## NiRe2O8 (C2/m)
r²SCAN+U+rVV10 results
ratio of bulk modulus to shear modulus: 1.06
longitudinal speed of sound: 2.87 km/s
speed of sound (transverse waves): 1.85 km/s
Debye sound velocity vD: 2.03 km/s
Debye characteristic temperature: 250 K
minimum lattice thermal conductivity: 0.62 W/mK

## Cu2GaCrO4 (P-3m1)
r²SCAN+U results
ratio of bulk modulus to shear modulus: 2.74
longitudinal speed of sound: 6.59 km/s
speed of sound (transverse waves): 3.27 km/s
Debye sound velocity vD: 3.67 km/s
Debye characteristic temperature: 492 K
minimum lattice thermal conductivity: 1.5 W/mK

## Nb2Sb2S7 (Imm2, No. 44)
r²SCAN+rVV10 results
ratio of bulk modulus to shear modulus: 1.17
longitudinal speed of sound: 3.71 km/s
speed of sound (transverse waves): 2.34 km/s
Debye sound velocity vD: 2.58 km/s
Debye characteristic temperature: 261 K
minimum lattice thermal conductivity: 0.54 W/mK

## Zr2Pd2Zn (P4/mbm)
r²SCAN results
remark: metallic, and in good metals electrons carry most of the heat
ratio of bulk modulus to shear modulus: 3.49
longitudinal speed of sound: 4.79 km/s
speed of sound (transverse waves): 2.18 km/s
Debye sound velocity vD: 2.46 km/s
Debye characteristic temperature: 277 K
minimum lattice thermal conductivity: 0.73 W/mK

## CaMnO3 (Pnma)
r²SCAN+U results
ratio of bulk modulus to shear modulus: 1.70
longitudinal speed of sound: 8.67 km/s
speed of sound (transverse waves): 4.98 km/s
Debye sound velocity vD: 5.53 km/s
Debye characteristic temperature: 757 K
minimum lattice thermal conductivity: 2.2 W/mK
experiment: Debye temperature 490 K (calorimetric, from low-temperature T^3 term, 3 to 10 K)

## PtPdMo (Imm2, No. 44)
r²SCAN results
remark: metallic, and in good metals electrons carry most of the heat
ratio of bulk modulus to shear modulus: 2.15
longitudinal speed of sound: 5.44 km/s
speed of sound (transverse waves): 2.91 km/s
Debye sound velocity vD: 3.25 km/s
Debye characteristic temperature: 393 K
minimum lattice thermal conductivity: 1.0 W/mK

## VCa2O4 (Pbam, No. 55)
r²SCAN+U results
ratio of bulk modulus to shear modulus: 1.80
longitudinal speed of sound: 8.03 km/s
speed of sound (transverse waves): 4.54 km/s
Debye sound velocity vD: 5.05 km/s
Debye characteristic temperature: 659 K
minimum lattice thermal conductivity: 1.8 W/mK

## tetragonal MoPr2O6 (I41/acd, No. 142)
r²SCAN results
ratio of bulk modulus to shear modulus: 2.19
longitudinal speed of sound: 5.45 km/s
speed of sound (transverse waves): 2.90 km/s
Debye sound velocity vD: 3.25 km/s
Debye characteristic temperature: 395 K
minimum lattice thermal conductivity: 1.0 W/mK

## AuPd3Sr2As4 (P-4m2, No. 115)
r²SCAN results
remark: metallic, and in good metals electrons carry most of the heat
ratio of bulk modulus to shear modulus: 3.05
longitudinal speed of sound: 4.06 km/s
speed of sound (transverse waves): 1.94 km/s
Debye sound velocity vD: 2.18 km/s
Debye characteristic temperature: 238 K
minimum lattice thermal conductivity: 0.59 W/mK

## Al4Au4Pd5 (I4/m, No. 87)
r²SCAN results
remark: metallic, and in good metals electrons carry most of the heat
ratio of bulk modulus to shear modulus: 4.62
longitudinal speed of sound: 4.14 km/s
speed of sound (transverse waves): 1.70 km/s
Debye sound velocity vD: 1.92 km/s
Debye characteristic temperature: 231 K
minimum lattice thermal conductivity: 0.68 W/mK

## Sn3Ca2O8 (P63mc, No. 186)
r²SCAN results
ratio of bulk modulus to shear modulus: 3.01
longitudinal speed of sound: 5.72 km/s
speed of sound (transverse waves): 2.74 km/s
Debye sound velocity vD: 3.08 km/s
Debye characteristic temperature: 379 K
minimum lattice thermal conductivity: 1.1 W/mK

## TiSe (Pnma)
r²SCAN results
remark: metallic, and in good metals electrons carry most of the heat
ratio of bulk modulus to shear modulus: 1.58
longitudinal speed of sound: 5.76 km/s
speed of sound (transverse waves): 3.38 km/s
Debye sound velocity vD: 3.74 km/s
Debye characteristic temperature: 429 K
minimum lattice thermal conductivity: 1.0 W/mK

## cubic PbTiO3 (Pm-3m)
r²SCAN results
ratio of bulk modulus to shear modulus: 1.87
longitudinal speed of sound: 6.33 km/s
speed of sound (transverse waves): 3.54 km/s
Debye sound velocity vD: 3.94 km/s
Debye characteristic temperature: 509 K
minimum lattice thermal conductivity: 1.4 W/mK
experiment: PbTiO3 (P4mm): Debye temperature 337 K (polycrystal, calorimetric, specific heat)

## ZnNiCoGe (F-43m, No. 216)
r²SCAN results
remark: metallic, and in good metals electrons carry most of the heat
ratio of bulk modulus to shear modulus: 2.45
longitudinal speed of sound: 5.40 km/s
speed of sound (transverse waves): 2.77 km/s
Debye sound velocity vD: 3.11 km/s
Debye characteristic temperature: 406 K
minimum lattice thermal conductivity: 1.2 W/mK

## Zn3Rh4Si (I4/mmm, No. 139)
r²SCAN results
remark: metallic, and in good metals electrons carry most of the heat
ratio of bulk modulus to shear modulus: 2.23
longitudinal speed of sound: 5.79 km/s
speed of sound (transverse waves): 3.07 km/s
Debye sound velocity vD: 3.43 km/s
Debye characteristic temperature: 434 K
minimum lattice thermal conductivity: 1.2 W/mK

## silver pyrosilicate (P2/c, No. 13)
r²SCAN results
ratio of bulk modulus to shear modulus: 4.72
longitudinal speed of sound: 4.00 km/s
speed of sound (transverse waves): 1.63 km/s
Debye sound velocity vD: 1.84 km/s
Debye characteristic temperature: 231 K
minimum lattice thermal conductivity: 0.71 W/mK

## RbNa3Li12Si4O16 (I4/m)
r²SCAN results
ratio of bulk modulus to shear modulus: 1.83
longitudinal speed of sound: 7.01 km/s
speed of sound (transverse waves): 3.95 km/s
Debye sound velocity vD: 4.39 km/s
Debye characteristic temperature: 601 K
minimum lattice thermal conductivity: 1.8 W/mK

## potassium hexafluoroplumbate (P-3m1, No. 164)
r²SCAN results
ratio of bulk modulus to shear modulus: 2.03
longitudinal speed of sound: 3.30 km/s
speed of sound (transverse waves): 1.80 km/s
Debye sound velocity vD: 2.00 km/s
Debye characteristic temperature: 237 K
minimum lattice thermal conductivity: 0.61 W/mK

## RuCr2MnO8 (Cmmm, No. 65)
r²SCAN+U results
remark: metallic, and in good metals electrons carry most of the heat
ratio of bulk modulus to shear modulus: 2.06
longitudinal speed of sound: 8.31 km/s
speed of sound (transverse waves): 4.51 km/s
Debye sound velocity vD: 5.03 km/s
Debye characteristic temperature: 700 K
minimum lattice thermal conductivity: 2.1 W/mK

## potassium metatitanate (Cmcm, No. 63)
r²SCAN results
ratio of bulk modulus to shear modulus: 2.20
longitudinal speed of sound: 5.70 km/s
speed of sound (transverse waves): 3.03 km/s
Debye sound velocity vD: 3.39 km/s
Debye characteristic temperature: 402 K
minimum lattice thermal conductivity: 1.0 W/mK

## La8SiSb5 (I-4)
r²SCAN+rVV10 results
remark: metallic, and in good metals electrons carry most of the heat
ratio of bulk modulus to shear modulus: 1.99
longitudinal speed of sound: 3.87 km/s
speed of sound (transverse waves): 2.13 km/s
Debye sound velocity vD: 2.37 km/s
Debye characteristic temperature: 223 K
minimum lattice thermal conductivity: 0.45 W/mK

## Ga3PtV12 (Pmmm, No. 47)
r²SCAN results
remark: metallic, and in good metals electrons carry most of the heat
ratio of bulk modulus to shear modulus: 2.15
longitudinal speed of sound: 5.86 km/s
speed of sound (transverse waves): 3.14 km/s
Debye sound velocity vD: 3.51 km/s
Debye characteristic temperature: 437 K
minimum lattice thermal conductivity: 1.2 W/mK

## Ti6ZrSb6 (P6/mmm, No. 191)
r²SCAN results
remark: metallic, and in good metals electrons carry most of the heat
ratio of bulk modulus to shear modulus: 1.49
longitudinal speed of sound: 5.29 km/s
speed of sound (transverse waves): 3.15 km/s
Debye sound velocity vD: 3.48 km/s
Debye characteristic temperature: 382 K
minimum lattice thermal conductivity: 0.88 W/mK

## HfTi2B4 (Immm)
r²SCAN results
remark: metallic, and in good metals electrons carry most of the heat
ratio of bulk modulus to shear modulus: 1.04
longitudinal speed of sound: 8.49 km/s
speed of sound (transverse waves): 5.51 km/s
Debye sound velocity vD: 6.05 km/s
Debye characteristic temperature: 827 K
minimum lattice thermal conductivity: 2.3 W/mK

## Zn2AuIr (Cmmm, No. 65)
r²SCAN results
remark: metallic, and in good metals electrons carry most of the heat
ratio of bulk modulus to shear modulus: 2.98
longitudinal speed of sound: 4.22 km/s
speed of sound (transverse waves): 2.03 km/s
Debye sound velocity vD: 2.28 km/s
Debye characteristic temperature: 279 K
minimum lattice thermal conductivity: 0.78 W/mK

## InZnYSe3 (Cmcm, No. 63)
r²SCAN+rVV10 results
ratio of bulk modulus to shear modulus: 2.61
longitudinal speed of sound: 3.00 km/s
speed of sound (transverse waves): 1.51 km/s
Debye sound velocity vD: 1.69 km/s
Debye characteristic temperature: 170 K
minimum lattice thermal conductivity: 0.38 W/mK

## GaAgCa2F8 (Cmmm, No. 65)
r²SCAN results
ratio of bulk modulus to shear modulus: 3.67
longitudinal speed of sound: 5.12 km/s
speed of sound (transverse waves): 2.29 km/s
Debye sound velocity vD: 2.58 km/s
Debye characteristic temperature: 314 K
minimum lattice thermal conductivity: 0.90 W/mK

## MnCrAs2 (Pnnm, No. 58)
r²SCAN results
remark: metallic, and in good metals electrons carry most of the heat
ratio of bulk modulus to shear modulus: 1.39
longitudinal speed of sound: 4.94 km/s
speed of sound (transverse waves): 2.99 km/s
Debye sound velocity vD: 3.31 km/s
Debye characteristic temperature: 382 K
minimum lattice thermal conductivity: 0.91 W/mK

## Zn6PdNi (P4/mmm, No. 123)
r²SCAN results
remark: metallic, and in good metals electrons carry most of the heat
ratio of bulk modulus to shear modulus: 3.20
longitudinal speed of sound: 4.64 km/s
speed of sound (transverse waves): 2.18 km/s
Debye sound velocity vD: 2.45 km/s
Debye characteristic temperature: 309 K
minimum lattice thermal conductivity: 0.90 W/mK

## SnCrBa2O6 (I4/mmm, No. 139)
r²SCAN+U results
ratio of bulk modulus to shear modulus: 1.51
longitudinal speed of sound: 6.70 km/s
speed of sound (transverse waves): 3.97 km/s
Debye sound velocity vD: 4.40 km/s
Debye characteristic temperature: 556 K
minimum lattice thermal conductivity: 1.5 W/mK

## Sn3InBa4 (Pmm2, No. 25)
r²SCAN results
remark: metallic, and in good metals electrons carry most of the heat
ratio of bulk modulus to shear modulus: 1.63
longitudinal speed of sound: 3.17 km/s
speed of sound (transverse waves): 1.84 km/s
Debye sound velocity vD: 2.04 km/s
Debye characteristic temperature: 177 K
minimum lattice thermal conductivity: 0.32 W/mK

## AlAgV (P4/nmm, No. 129)
r²SCAN results
remark: metallic, and in good metals electrons carry most of the heat
ratio of bulk modulus to shear modulus: 1.94
longitudinal speed of sound: 5.72 km/s
speed of sound (transverse waves): 3.16 km/s
Debye sound velocity vD: 3.52 km/s
Debye characteristic temperature: 424 K
minimum lattice thermal conductivity: 1.1 W/mK